First-principles data

formula	measured	theory	volume [Å³ per atom]
AuCu3-type TmPt<sub>3</sub>	volume = 16.48 Å³/atom (diffraction)	r2SCAN meta-GGA	16.7